| formula | symmetry | system | functional | remark | result | observed |
|---|---|---|---|---|---|---|
| tungsten disulfide (WS$_{2}$) | P6$_{3}$/mmc | 2D slab, 2-layer | DFT-r2SCAN | - | electron affinity χ 3.96 eV | WS2 (R3m): electron affinity 3.62 eV (film, 1 layer, inverse photoemission with UPS) |
| TaNb3PN3 | Pm | neutral P-on-N antisite (site 1 of 3), 32-atom cell | DFT-r2SCAN | - | avg. 1NN radial relaxation around the defect (+ outward, − inward) 0.111 Å; maximum change in position of a host atom 0.128 Å | - |
| CaGaN | P4/nmm | - | DFT-PBEsol | - | cell volume per atom 15.6 Å^3/atom | volume 16.05 Å³/atom (diffraction) |
| SbTaSe4 | Cm | sheet, 3 layers | DFT (LDA) | - | vacuum work function 5.63 eV | - |
| InGa3Al2P6 | R3 | neutral Ga-on-P antisite (site 3 of 4), 24-atom cell, from the pure elements | DFT-PBEsol | - | defect formation enthalpy ΔH$_{f}$ 2.57 eV | - |
| arsenic triselenide (As$_{2}$Se$_{3}$) | P2$_{1}$/c | - | r²SCAN+D3(BJ) | - | calculated bandgap energy 1.13 eV | optical gap 2.0 eV (monoclinic, single crystal, 10 K, direct-transition fit to absorption edge) |
| fcc aluminum (3 1 1) | - | t$_{film}$ = 8.5 Å | r²SCAN+D3(BJ) | doubtful: it includes the strain energy of another functional's geometry | surface energy per unit area 1.36 J m⁻² | Al (Fm-3m): mean surface energy 0.98 J/m² (crystal-vapor) |
| AgCoGaO$_{3}$ | Pmn2$_{1}$ | - | DFT-PBE | - | lattice constant a 4.002 Å; lattice parameter b 3.383 Å; unit cell dimension c 10.65 Å; density 6.554 g/cc; mean NN distance 2.017 Å; average distance d$_{avg}$ from Ga to the 5 nearest atoms 1.970 Å | - |
| PdNiGeSi (0 1 0) | P2$_{1}$/m | t$_{film}$ = 6.9 Å | PET-OMat-S (machine-learned potential) | - | surface energy per unit area 1.22 J m⁻² | - |
| PdSeS (0 1 0) | Pca2$_{1}$ | t$_{film}$ = 17.6 Å | DFT-r2SCAN | - | surface energy per unit area 0.57 J m⁻² | - |
| NbSnS$_{2}$ | P6$_{3}$/mmc | - | DFT-PBE | - | lattice constant a 3.346 Å; unit cell dimension c 17.55 Å | a = 3.324, c = 17.37 Å (diffraction) |
| t-zirconia | - | - | DFT-PBEsol | - | calculated E$_{g}$^dir 4.117 eV | ZrO2 (tetragonal, P42/nmc): smallest direct gap 5.87 eV (film, nanostructure, 5 nm layers in Al2O3 nanolaminate, Al2O3 absorption subtracted, optical transmission and reflection) |
| MoSi2-type AlAu2 | I4/mmm | (001) surface, 13.1 Å film | DFT-PBEsol | - | vacuum work function 4.90 eV | - |
| BiSbI$_{6}$ | R3 | 2D slab, 2-layer | PBE+D3(BJ) | - | E$_{vac}$ − E$_{VBM}$ 6.13 eV | - |
| lead selenite (PbSeO$_{3}$) | P2$_{1}$/m | (0 0 1) slab, t$_{film}$ = 19.2 Å | DFT-PBEsol | - | E$_{vac}$ − E$_{VBM}$ 5.70 eV | - |
| CuPt-ordered InAlP2 | R3m | (11-20) surface, 8.0 Å film | HSEsol | - | electron affinity χ 3.95 eV | - |
| BiSb3Te6 | Pm | - | PET-OMat-S+D3(BJ) (machine-learned potential) | - | cell volume per atom 32.4 Å^3/atom | - |
| Ta$_{2}$TiC$_{3}$ (0 0 1) | Immm | t$_{film}$ = 14.0 Å | DFT-PBEsol | - | surface energy per unit area 4.02 J m⁻² | - |
| YScInN$_{3}$ (11$\bar{2}$0) | P3m1 | t$_{film}$ = 10.1 Å | DFT-PBE | - | mean NN distance 2.182 Å; z$_{max}$ − z$_{min}$ of the slab's atomic positions 8.591 Å; minimum nearest-neighbour distance 2.047 Å | - |
| In$_{2}$Sc$_{2}$Cd$_{2}$O$_{7}$N | R3m | distant dopant pair | DFT-PBE | doubtful: it includes the strain energy of another functional's geometry | pair interaction energy (negative = attractive) -0.122 eV | - |
| hafnium titanate (HfTiO$_{4}$) | I$\bar{4}$m2 | - | PBE+U | - | calculated E$_{g}$^dir 2.751 eV | - |
| lithium chromium oxide (LiCrO$_{2}$) | C2/m | - | DFT-PBE | - | largest on-site spin moment 2.675 μ_B | LiCrO2 (R-3m): ordered moment 2.68 μB (for Cr, give or take 0.13) |
| C49 TiSi2 | Cmcm | (001) surface, 3.6 Å film | DFT-PBEsol | doubtful: it includes the strain energy of another functional's geometry | surface energy per unit area 2.03 J m⁻² | - |
| lithium antimonide (Li$_{3}$Sb) | Pm$\bar{3}$m | neutral lithium vacancy (V$_{\mathrm{Li}}$) (site 1 of 2), supercell of 32 atoms | DFT-r2SCAN | - | D(E) averaged from about 0.4 eV below to about 0.4 eV above E$_{F}$ 0.407 states/eV per atom | - |
| HfVS$_{4}$ | P2/m | 2D slab, 2-layer | PBE+D3(BJ) | - | D(E) averaged from about 0.2 eV below to about 0.2 eV above E$_{F}$ 0.458 states/eV per atom; spin polarisation near the Fermi level 91.49 %; largest on-site spin moment 1.022 μ_B | - |
| K$_{2}$HgAs (10$\bar{1}$0) | P6$_{3}$/mmc | t$_{film}$ = 9.0 Å | DFT-PBEsol | - | E$_{vac}$ − E$_{VBM}$ 2.40 eV | - |
| In$_{2}$SeS | Cm | 2D slab, 1-layer | vdW-DF-cx | - | electron effective mass 0.21 m0 | - |
| Al4As3Sb | R3m | (11-20) surface, 6.2 Å film | DFT-PBE | - | electron affinity χ 4.98 eV | - |
| zinc-blende BeS | F-43m | - | GW (G0W0 from PBE) | - | calculated bandgap energy 4.37 eV | band gap 5.5 eV |
| barium disilicide (BaSi$_{2}$) | P6/mmm | (11$\bar{2}$0) slab, t$_{film}$ = 8.1 Å | DFT-PBE | - | D(E) averaged from about 0.2 eV below to about 0.2 eV above E$_{F}$ 0.295 states/eV per atom | - |
| Zr$_{4}$Al$_{2}$CN | P$\bar{3}$m1 | neutral nitrogen vacancy (V$_{\mathrm{N}}$), pure-element reservoirs, 32-atom supercell | SevenNet-l3i5 (machine-learned potential) | - | defect formation enthalpy ΔH$_{f}$ 3.68 eV | - |
| GaIn2PAs2 | I-4m2 | (100) surface, 8.4 Å film | revPBE+D3 | doubtful: it includes the strain energy of another functional's geometry | surface energy per unit area 0.71 J m⁻² | - |